| Compound | Symmetry | Theory | Theoretical band gap [eV] | expt. |
|---|---|---|---|---|
| TlOCl | R-3m | HSE06 | 1.9 | - |
| Al2NaKS4 | I-4 | HSE06 | 4.6 | - |
| InTi4B4C | R3m | r²SCAN | 0.0 | - |
| Pb4SnSe5 | I4/m | HSE06 | 0.4 | - |
| PtRe6Zr2 | Immm | r²SCAN | 0.0 | - |
| Al3PS3 | Cm | optB86b-vdW | 1.5 | - |
| Hg2LiKAs2 | P-3m1 | HSE06 | 0.0 | - |
| Mo2WTe6 | P-6m2 | HSE06+D3 | 0.9 | - |
| AgKO | Cmme | HSE06 | 2.7 | - |
| zinc telluride | P6422 | HSE06 | 1.4 | ZnTe (F-43m): band gap 2.39 eV (2 K) |
| Sr4GeS5 | P21/m | r²SCAN | 1.1 | - |
| Ti3K5O6F5 | P21 | r2SCAN+rVV10 | 1.6 | - |
| LiSbSCl2 | Cmcm | HSE06 | 2.8 | - |
| V2ReTc | Fm-3m | r²SCAN | 0.0 | - |
| SnCs2Te5 | I4/mcm | HSE06 | 1.3 | - |
| KSbO2 | Pbcm | HSE06 | 3.7 | - |